{"formula": "MnNbS8Ta2", "sg": "Pmm2", "xc": "r2SCAN+rVV10", "cell volume per atom [Å³/atom]": 19.1}
{"formula": "PtTi", "sg": "Cmcm", "xc": "DFT (r2SCAN)", "net magnetic moment μ [μB/atom]": 0.00}
{"formula": "NiGa2S4", "sg": "P-3m1", "xc": "hybrid DFT (HSE06)", "HSE06 band gap [eV]": 2.13, "observed": "band gap = 1.6 eV (0 K, indirect absorption edge against temperature)"}
{"formula": "Cr2MnNiO6", "sg": "R3", "xc": "r2SCAN+U", "cell volume per atom [Å³/atom]": 9.6}
{"formula": "BePSc", "sg": "P4/nmm", "xc": "DFT (r2SCAN)", "crystallographic density Dx [g cm⁻³]": 3.45, "cohesive energy Ec [eV/atom]": 4.52, "DOS at the Fermi level [per eV per atom]": 0.31}
{"formula": "GaK5O8Ti2", "sg": "P-1", "case": "without spin polarization", "xc": "r2SCAN+rVV10", "cell volume per atom [Å³/atom]": 19.1}
{"formula": "RbAuCl3", "sg": "I4/mmm", "xc": "r2SCAN+rVV10", "cell volume per atom [Å³/atom]": 28.0}
{"formula": "Cs7F11Ni2", "sg": "I4/mmm", "xc": "r2SCAN+U", "cell volume per atom [Å³/atom]": 20.9}
{"formula": "CuFeS2", "sg": "Fmm2", "xc": "DFT (r2SCAN)", "net magnetic moment μ [μB/atom]": 0.00}
{"formula": "BrCl4P", "sg": "P-43m", "xc": "PET-MAD, harmonic (on a structure that the potential relaxed and DFT didn't)", "lowest Γ-point optical phonon frequency from a machine-learned potential (negative if imaginary) [cm^-1]": 64, "MLIP highest zone-center phonon frequency without the non-analytical correction [cm^-1]": 583, "minimum phonon frequency over cell-doubling q-points with a machine-learned interatomic potential (negative values denote imaginary frequencies) [cm^-1]": -20, "largest imaginary phonon frequency from a machine-learning potential (given as negative, 0 if none) [cm^-1]": -20, "maximum phonon frequency (machine-learning potential) [cm^-1]": 596}
{"formula": "Fe2Si", "sg": "P-3m1", "xc": "DFT (PBE)", "cell volume per atom [Å³/atom]": 10.8}
{"formula": "F7Ni2", "sg": "Cm", "xc": "r2SCAN+U", "crystallographic density Dx [g cm⁻³]": 3.76, "energy above the convex hull of competing phases [meV/atom]": 95}